First-principles data

PET-OMat-S+D3(BJ) (machine-learned potential) run on C6N4 (ethenetetracarbonitrile) (Pm-3m, No. 221) finished: arithmetic mean of the Voigt and Reuss shear moduli = 319.7 GPa, aggregate Young's modulus Y (VRH) = 745.9 GPa, energy relative to the P21/c phase = -284.9 meV atom⁻¹, ν_VRH = 0.167, longitudinal sound speed in the polycrystalline material = 15.67 km s⁻¹, transverse sound velocity vt of the polycrystalline aggregate = 9.912 km s⁻¹
rev-vdW-DF2 run on VPtSe2Te2 (P3m1, No. 156) finished: ΔEf = -0.38 eV per atom
PBEsol run on As5P, ultrathin sheet, under an in-plane biaxial strain of +3% finished: strain energy per atom = 15.99 meV atom⁻¹, average in-plane stress (tensile positive) = 1.988 N/m
MACE-MPA-0 (machine-learned potential) run on In2GaPBi2 (I-4m2, No. 119) finished: arithmetic mean of the Voigt and Reuss shear moduli = 14.75 GPa, aggregate Young's modulus Y (VRH) = 39.81 GPa, elastic modulus C11 = 63.70 GPa, elastic modulus C12 = 28.23 GPa, elastic modulus C13 = 38.87 GPa, elastic modulus C33 = 57.71 GPa
r2SCAN run on Zr6PdSe2 (P-62m), at 5 GPa finished: dilatation ΔV/V = -3.593 %
r²SCAN+rVV10 run on TiHf2S3Se3 (R3) finished: hole effective mass (harmonic mean over directions) = 0.269 mₑ
PBEsol run on α-yttrium dicarbide, under +1.8% shear between [100] and [001] finished: N(E) within ~0.2 eV of EF = 0.249 states/eV per atom, Fermi velocity averaged over the Fermi surface = 9.499 10⁵ m/s, strain energy per atom = 0.124 meV atom⁻¹, tangential stress = 0.141 GPa
PBEsol run on In2B2PAs3 (Cm, No. 8), +1.5% (010) biaxial strain, out-of-plane dimension fixed finished: strain energy per atom = 5.549 meV atom⁻¹, half-trace of the in-plane stress tensor (compression negative) = 3.036 GPa
PBEsol+DMFT run on K2CdTiO4 (I-4, No. 82), under +1.12% shear between [001] and [110] finished: calculated E_gap = 4.92 eV
WC run on WS2 (tungsten(IV) sulfide), ultrathin sheet, under an in-plane biaxial strain of +0.5% finished: strain energy per atom = 0.797 meV atom⁻¹, average in-plane stress (tensile positive) = 0.863 N/m
SCAN run on MoW2C (Cmcm) finished: N(E) within ~0.2 eV of EF = 0.517 states/eV per atom
mTASK run on SrPb2SnTe3S (Pm, No. 6) finished: hole effective mass (harmonic mean over directions) = 0.159 mₑ
r²SCAN+D3(BJ) run on ZrTaS2Te2 (P3m1, No. 156) finished: ΔEf = -1.08 eV per atom
r2SCAN run on W3Mo4 (Fmm2, No. 42), uniaxially strained by -0.8% along [001] finished: lattice parameter along the a axis = 3.168 angstrom, unit cell dimension b = 4.490 angstrom, cell length c = 31.04 angstrom, theoretical density = 14.07 g/cc, average distance from each atom to its closest neighbor = 2.722 angstrom, min. W–1NN distance = 2.724 angstrom
N12 run on Sc2InGa2N5 (P-1, No. 2) finished: ΔEf = -0.56 eV per atom
PBEsol run on NbFeGa5 (P4/mmm, No. 123), fixed ZrFeGa5 cell finished: N(E) within ~0.2 eV of EF = 0.516 states/eV per atom
PBEsol run on Li6TaBiO8 (Fmm2), -1% uniaxial strain along [010] finished: strain energy per atom = 0.427 meV atom⁻¹, uniaxial stress (+ tensile, − compressive) = -1.406 GPa
LDA run on Pb3Cl4Br2 (P-3m1, No. 164) finished: calculated lowest direct band-gap energy E_dir = 2.877 eV
rMS-RPBEl run on Ir2CuAl4 (R-3m) (remark: doubtful: it includes the strain energy of another functional's geometry) finished: ΔEf = -0.71 eV per atom
SCAN+rVV10 run on Ni8Cd (I4/mmm, No. 139) finished: magnetic moment = 0.57 Bohr magnetons per atom
SevenNet-0 (machine-learned potential) run on Ni9Cd3CN2 (P-3m1, No. 164) finished: elastic modulus C44 = 54.74 GPa, ν_VRH = 0.388, longitudinal sound speed in the polycrystalline material = 5.377 km s⁻¹, transverse sound velocity vt of the polycrystalline aggregate = 2.303 km s⁻¹, elastic-constant Debye temperature TD = 344.5 K
r²SCAN+rVV10 run on MnS (manganous sulfide) (R-3m, No. 166) finished: mean atomic volume = 17.0 Å³ per atom [measured: MnS (F-43m): volume = 21.95 Å³/atom (diffraction)]
HSE06 run on TmMn2Ge2 (I4/mmm, No. 139), (110) in-plane biaxial strain of +3% finished: magnetic moment = 1.93 Bohr magnetons per atom
PBEsol run on Co2Ir2NiAg (Amm2) finished: theoretical density = 14.60 g/cc, average distance from each atom to its closest neighbor = 2.552 angstrom, lattice parameter along the a axis = 3.571 angstrom, unit cell dimension b = 3.768 angstrom, cell length c = 11.31 angstrom, mean distance between the iridium site and the 12 closest atoms = 2.608 angstrom
r2SCAN run on LiY2Cu2 (P4/mbm, No. 127), P = 8 GPa (remark: doubtful) finished: N(E) within ~0.2 eV of EF = 0.701 states/eV per atom
r²SCAN+rVV10 run on Mo2Re2SSe7 (Cm, No. 8) finished: N(E) within ~0.4 eV of EF = 0.178 states/eV per atom
OFR2 run on La3Sb2Te (P-3m1, No. 164) finished: ΔEf = -1.58 eV per atom
PBEsol+D3 run on NaCaSb (F-43m) (remark: doubtful) finished: hole effective mass (harmonic mean over directions) = 1.880 mₑ
WC run on SrAl2As2 (R-3m, No. 166) finished: ΔEf = -0.67 eV per atom
PBEsol run on AgSeO3 (P21/m, No. 11) finished: mean atomic volume = 12.1 Å³ per atom
PBEsol run on Zr8In4Al3Ga (I4/mmm, No. 139) finished: N(E) within ~0.4 eV of EF = 0.638 states/eV per atom
HSE06 run on NaP3O4Br2 (Amm2) finished: theoretical density = 3.788 g/cc, average distance from each atom to its closest neighbor = 2.111 angstrom, lattice parameter along the a axis = 4.828 angstrom, unit cell dimension b = 4.895 angstrom, cell length c = 12.60 angstrom, mean distance between the phosphorus site and the 4 closest atoms = 1.882 angstrom